Computed values

Cl4 K2 Te1 (space group #139) by r2SCAN meta-GGA → volumetric mass density 2.64 g/cm3, E<sub>hull</sub> (compound itself excluded from the hull) 47 meV per atom, atomization energy per atom 2.84 eV/atom
Cu1 Li3 O2 (space group #72) by r2SCAN meta-GGA → volume per atom 9.2 Å^3/atom
H1 Na1 Se1 (space group #26) by r2SCAN meta-GGA → formation enthalpy -0.67 eV/atom [measured: H1 Na1 Se1 (II, R-3m): formation enthalpy = -116.3 kJ/mol]
H3 Mg1 Na1 (space group #167) by HSE06 hybrid DFT → theoretical band gap 4.68 eV
K1 N3 Si2 (space group #9) by HSE06 hybrid DFT → theoretical band gap 4.08 eV
Ca1 Mn2 Sb2 (space group #164) by r2SCAN meta-GGA → net magnetic moment μ 0.00 Bohr magnetons per atom
CsTi2As2H (space group P4/mmm) by GGA-PBEsol → electrical resistivity of a square nanowire 8 nm wide at 300 K 49.4 micro-ohm cm
P2 Th1 Zn1 (space group #156) by r2SCAN meta-GGA → net magnetic moment μ 0.00 Bohr magnetons per atom
Bi4 O7 (space group #4) by r2SCAN+rVV10 → formation enthalpy -1.24 eV/atom
WAlB (space group Cmcm) by a learned potential, harmonic, on a structure that the potential relaxed and DFT didn't → wavenumber of the lowest-lying q = 0 optical phonon computed with an ML potential (negative for an unstable mode) 130 cm-1, highest Γ-point phonon frequency without LO-TO splitting (machine-learning potential) 748 cm-1, lowest vibrational wavenumber among modes that double the unit cell (machine-learned force field, negative when imaginary) 88 cm-1, MLIP minimum phonon frequency ω<sub>min</sub> (negative if imaginary, otherwise 0) 0 cm-1, phonon ω<sub>max</sub> (MLIP) 778 cm-1, ⟨ω<sub>ph</sub>⟩ (ML potential) 350 cm-1
Br4 Rb2 Se1 (space group #123) by r2SCAN+rVV10 → formation enthalpy -1.21 eV/atom
Cs4(N3)3Br (space group Im-3) by HSE06 hybrid DFT → theoretical smallest direct gap 5.26 eV
rutile GeO2 (space group P42/mnm) by r2SCAN meta-GGA → static dielectric constant ε<sub>0</sub> 12.9 [measured: static permittivity = 14.5 (single crystal, in the basal plane, infrared reflectance)]
Ca2YPbH4 (space group P4/mmm) by r2SCAN meta-GGA → net magnetic moment μ 0.00 Bohr magnetons per atom
sulvanite-type Cu3TaSe4 (space group P-43m) by HSE06 hybrid DFT → theoretical band gap 2.53 eV [measured: band gap = 2.36 eV (powder, optical measurement)]
Co3 Ge7 (space group #229) by a learned potential, quasi-harmonic to first order, on a structure that the potential relaxed and DFT didn't → average linear thermal expansion coefficient at 300 K (machine-learning potential) 13.6 ppm/K, mean linear thermal expansion coefficient from 300 to 1000 K predicted by a machine-learning potential 14.3 ppm/K, Grüneisen parameter γ at 300 K (MLIP) 1.95, thermal pressure coefficient at 300 K from a machine-learning potential 5.17 MPa/K, a-axis CTE at 300 K (MLIP) 13.6 ppm/K, coefficient of thermal expansion in the b direction at 300 K calculated with a machine learning interatomic potential 13.6 ppm/K